Computed values

Q: What does BEEF-vdW give for tetragonal Co₃Ti₂Y(110) in P4/mmm, no. 123 (8.4 Å thin film)?
A: The calculated band gap is 0.00 eV.

Task: estimate the LDA+U+SOC result for tetragonal UAgLiF₈ in I4̄m2, no. 119.
Answer: calculated band gap 0.55 eV

Q: What does r2SCAN+SOC give for Sc4SnSe3 in Cmmm?
A: The calculated band gap is 0.00 eV.

Task: estimate the r2SCAN+D3(BJ) result for orthorhombic NaCNS in Pnma, no. 62.
Answer: calculated band gap 4.55 eV

Q: What does HSE12s give for orthorhombic Pd₂ZrSi₂(010) in Cmc2₁, no. 36 (11.2 Å thin film)?
A: The calculated band gap is 0.00 eV.

Task: estimate the DFT-PBEsol result for SrSbO3 in C2/m.
Answer: calculated band gap 0.86 eV

Task: estimate the hybrid DFT (HSE06) result for a (010) film of Sc2Ni2Zn (about 8 Å thick (on the ordered crystal's own axes), with Co for the outermost Ni).
Answer: calculated band gap 0.00 eV

Q: What does optB88-vdW give for the (110) surface of Rh5Pt3 in P4/mmm (9.6 Å film)?
A: The calculated band gap is 0.00 eV.

Task: estimate the hybrid DFT (HSE06) result for Pt3In in I4/mmm.
Answer: calculated band gap 0.00 eV
Experimentally, Pt3In (Cu3Au type, Pm-3m) has a band gap of 0 eV (a metal, no gap).

Task: estimate the hybrid DFT (HSE06) result for the (100) surface of Au7CuAl2 in I4/mmm (8.3 Å film).
Answer: calculated band gap 0.00 eV

Q: What does sX-LDA give for a (100)-oriented surface of tetragonal Mg₂Si (magnesium silicide) in P4/nmm, no. 129 (4.1 Å thin film) (remark: doubtful)?
A: The calculated band gap is 0.21 eV.
Experiment gives bulk Mg2Si (Fm-3m) a band gap of 0.77 eV (extrapolated to 0 K).

Task: estimate the DD-r2SCANH+SOC result for cubic NbTa₃Ag₄O₁₂ in Im3̄m, no. 229.
Answer: calculated band gap 3.57 eV

Q: What does MS0 give for CaRh2GeP in I4mm?
A: The calculated band gap is 0.00 eV.

Q: What does hybrid DFT (HSE06) give for trigonal Mo₂W₃Nb₄(101̄0) in P3̄m1, no. 164 (15.6 Å thin film)?
A: The calculated band gap is 0.00 eV.

Q: What does RS-DDH give for MgLi2SiSe4 in I-42m?
A: The calculated band gap is 3.72 eV.

Q: What does HISS give for the (010) surface of NiSn2 in Pnma (8.0 Å film)?
A: The calculated band gap is 0.00 eV.

Q: What does optPBE-vdW give for trigonal TiW₂SiC₄(112̄0) in P3m1, no. 156 (6.4 Å thin film) (remark: doubtful: the cells may differ in a second way, such as a distortion that only some of them made, so their differences needn't come from the stated change)?
A: The calculated band gap is 0.00 eV.

Q: What does HISS give for orthorhombic Ag₂Te₃ in Immm, no. 71?
A: The calculated band gap is 0.00 eV.

Task: estimate the hybrid DFT (HSE06) result for tetragonal Ga₂Co(100) in I4/mmm, no. 139 (5.9 Å thin film).
Answer: calculated band gap 0.00 eV

Task: estimate the DFT-PBEsol result for tetragonal Al₅Ni₂PtCo₂(110) in P4/mmm, no. 123 (6.0 Å thin film).
Answer: calculated band gap 0.00 eV

Task: estimate the hybrid DFT (HSE06) result for orthorhombic Y₂Ge₅(100) in Pmmn, no. 59 (5.8 Å thin film).
Answer: calculated band gap 0.00 eV

Q: What does HSEsol give for triclinic Ga₃InPAs₃ in P1, no. 1?
A: The calculated band gap is 0.93 eV.

Q: What does PBEsol+DMFT give for monoclinic Rh₃Pt₂Co₂ in Cm, no. 8?
A: The calculated band gap is 0.00 eV.

Q: What does DFT-PBEsol give for trigonal Bi₃Sc₉CN₂ in P3̄m1, no. 164?
A: The calculated band gap is 0.00 eV.

Q: What does DFT-PBEsol give for Mg7In2Ga2 in C2/m?
A: The calculated band gap is 0.00 eV.

Q: What does DFT-PBEsol give for the (11-20) surface of Sc4IrCoNi2 in R-3m (11.1 Å film)?
A: The calculated band gap is 0.00 eV.

Q: What does DFT (LDA) give for monoclinic ZnY₆Se₅(010) in C2/m, no. 12 (18.2 Å thin film)?
A: The calculated band gap is 0.00 eV.

Task: estimate the hybrid DFT (HSE06) result for hexagonal HfN (hafnium nitride) in P6₃/mmc, no. 194.
Answer: calculated band gap 0.00 eV
Experimentally, HfN (Fm-3m) has a band gap of 0 eV (a metal, no gap).

Task: estimate the hybrid DFT (HSE06) result for a thin (101)-oriented layer of Ru₂EuAs₂ (with a thickness of about 8 Å).
Answer: calculated band gap 0.00 eV

Q: What does r2SCAN+rVV10 give for cubic NiFr₂Cl₆(110) in Fm3̄m, no. 225 (10.9 Å thin film)?
A: The calculated band gap is 0.78 eV.

Task: estimate the DFT (r2SCAN) result for tetragonal Ru₃Nb₂Ti(110) in P4/mmm, no. 123 (10.7 Å thin film).
Answer: calculated band gap 0.00 eV

Q: What does GAM give for orthorhombic Sn₂Pb₃Se₅(100) in Immm, no. 71 (8.5 Å thin film)?
A: The calculated band gap is 0.91 eV.